compound, space group, case, functional, remark, result, observed
CaOsFeO6, P-31m, on the lattice of BaOsFeO6, PBEsol, doubtful, magnetic moment 0.3 Bohr magnetons per atom, -
β-TeO2, Pbca, -1.5% biaxial strain in the (001) plane, RS-DDH, -, theoretical VBM–CBM gap 3.8 eV, unstrained TeO2 (Pbca): optical gap 3.7 eV (optical absorption)